1. (100) SnTi8O surface (space group C222_1, #20): r2SCAN meta-GGA surface energy 1.79 J/m²
2. NaCl-type manganese mononitride: r2SCAN meta-GGA shear modulus 131 GPa, Young's modulus 323 GPa
3. CdK6As2Se (space group R-3m, #166): HSE06 hybrid DFT theoretical least direct gap 1.51 eV
4. CuBaAs (space group P6_3/mmc, #194): r2SCAN+rVV10 density 6.18 g/cm³, energy above competing phases -43 meV/atom, cohesive energy 4.05 eV/atom, states at Fermi level 0.07 per eV per atom
5. α-Hg3S2Cl2 (space group I2_13, #199): r2SCAN+rVV10 volume 25.6 Å³ per atom; vs experimental value: volume 25.52 Å³/atom (diffraction)
6. CaSrSe2 (space group R-3m, #166): r2SCAN+rVV10 formation energy -2.35 eV per atom
7. Hf2PbSiO8 (space group I-42m, #121): r2SCAN meta-GGA volume 11.0 Å³ per atom
8. Ca3Al7Si5 (space group P31m): r2SCAN meta-GGA volume 21.6 Å³ per atom
9. TaHfBiO6 (space group Pna2_1, #33): r2SCAN meta-GGA density 9.29 g/cm³, energy above competing phases 32 meV/atom, cohesive energy 6.58 eV/atom
10. (0001) Mo6Ta3CsSi18N36 surface (space group P-6m2, #187), slab: large: learned potential, on a structure that it relaxed and DFT didn't adsorption energy of O by a learned potential, on a structure that it relaxed and DFT didn't 2.25 eV
11. ReIr (space group P-6m2): r2SCAN meta-GGA bulk modulus 398 GPa
12. PbSbF7 (space group P2_1, #4): r2SCAN meta-GGA volume 15.4 Å³ per atom
13. HfSiO4 (space group P21/c): r2SCAN meta-GGA formation energy -3.26 eV per atom; vs experimental value: HfSiO4 (hafnon (zircon structure), I41/amd): formation enthalpy -2050.6 kJ/mol (298 K, drop solution calorimetry)
14. Hf2Zr5B4N4 (space group R-3m), (01-15) surface: r2SCAN meta-GGA surface energy 2.41 J/m²
15. Th2U2Hf5P10 (space group P-1): r2SCAN meta-GGA volume 21.5 Å³ per atom
16. (0001) ZnCaLiSiC6 surface (space group P-3m1, #164): r2SCAN meta-GGA (remark: on the Ca side of (0001), next to Ca) barrier to splitting gaseous H2 in r2SCAN 0.21 eV, energy of H2's fragments side by side in r2SCAN -1.13 eV, transition-state energy for splitting H2 in r2SCAN 0.21 eV
17. (110) Cu2Ca4BaN4 surface (space group P4/ncc, #130): r2SCAN meta-GGA surface energy 0.86 J/m²
18. (104) CuNb3 surface (space group P4/nmm, #129): r2SCAN meta-GGA work function 4.44 eV
19. perovskite strontium metagermanate: r2SCAN meta-GGA volume 11.0 Å³ per atom; vs experimental value: SrGeO3 (C2/c): volume 15.91 Å³/atom (293 K, diffraction)
20. PdPt5 (space group P-3m1): r2SCAN meta-GGA shear modulus 60 GPa, Young's modulus 167 GPa
21. (001) Ga2CoMg2 surface (space group I4/mmm, #139): r2SCAN meta-GGA work function 3.35 eV
22. chalcopyrite silver aluminium diselenide: HSE06 hybrid DFT theoretical least direct gap 2.35 eV; vs experimental value: band gap 2.55 eV
23. (100) CrB-type AlZr surface (space group Cmcm, #63): r2SCAN meta-GGA work function 3.20 eV
24. (20-21) Sc2BeCO2 surface (space group P6_3mc, #186): r2SCAN meta-GGA (remark: may be polar) surface energy 1.54 J/m²
25. Cu3O4 (space group P2_1/c, #14): r2SCAN+U+rVV10 largest atomic moment 0.63 μB, magnetisation 0.00 T, lead of parallel spins over the best other order -38 meV per magnetic atom
26. MgGeO3 (space group R3c), (11-20) surface, against: InP: band alignment (HSE06, as a correction to r2SCAN) barrier for electrons from InP by HSE06 -0.17 eV, barrier for holes from InP by HSE06 3.42 eV, limiting barrier from InP by HSE06 -0.17 eV
27. (211) In7ZnPd6Rh2 surface (space group Fd-3m, #227): r2SCAN+rVV10 surface energy 1.39 J/m²
28. Ni4ZrSc2Si4 (space group Immm, #71): r2SCAN meta-GGA elongation of the equilibrium shape 1.06, flatness of the equilibrium shape 1.04, share of the equilibrium shape on its main form of face 47 %, mean surface energy of the equilibrium shape 1.90 J/m², formation energy of a 5 nm particle -0.669 eV per atom, sphericity of the equilibrium shape 0.94
29. WZr2Hf2C5 (space group C2/m, #12): r2SCAN meta-GGA formation energy -0.81 eV per atom
30. Cs2PrTe2I (space group P-3m1): r2SCAN meta-GGA (remark: 4f levels left out) theoretical least direct gap 2.46 eV
31. Hg2Pd6B (space group Fm-3m, #225): r2SCAN meta-GGA volume 15.3 Å³ per atom
32. (01-12) PaAgO3 surface (space group R-3c, #167): r2SCAN meta-GGA (remark: may be polar) surface energy 1.04 J/m²